Calculated properties

Experimentally, FeTiO3 (R-3) has a volume of 10.53 Å³/atom (diffraction).
Q: What does DFT-HSE06 give for LiNbO3-type ferrous titanate?
A: The cell volume per atom is 10.4 Å³ per atom.